Calculated properties

As measured, undoped CaMoO4 (I41/a) has a band gap of 3.87 eV (powder, optical band gap). According to DFT (r2SCAN), a W substitutional on Mo (site 1 of 2) in CaMoO4 (calcium molybdenum oxide) in C2/m, monoclinic (doped with 25% tungsten) has a theoretical largest gap near EF of 4.464 eV and a theoretical E_gap (HOMO-LUMO) of 4.464 eV.
At the HSEsol level, a (1 0 0)-oriented ordered In0.6Al0.4Sb surface in Imm2, orthorhombic (film thickness 9.0 Å) shows a theoretical minimum direct band gap of 1.269 eV.
At the HISS+SOC level, a (1 0 0)-oriented MgHfBi surface in P4/nmm, tetragonal (film thickness 4.3 Å) shows an electron work function of 3.75 eV.
According to HSE12s, Hg2MgZnSe4 in I-4, tetragonal has an orientationally averaged effective hole mass (harmonic average) of 0.369 m₀.
According to r2SCAN+D3(BJ)-ATM, the (010) surface of CaP4 in P21/c (7.7 Å film) has an electron affinity of 3.55 eV.
At the rSCAN level, Cs2Pb2IBr5 in Cm, monoclinic (remark: doubtful) shows an orientationally averaged effective hole mass (harmonic average) of 0.754 m₀.
According to hybrid DFT (HSE06), La2Pd4Ga3Al in P-4m2, tetragonal has an average DOS within approximately ±0.4 eV of the Fermi level of 0.561 states/eV per atom.
At the r2SCAN+D3(BJ) level, PtCu6 in R-3m shows a volume per atom of 11.9 A^3/atom.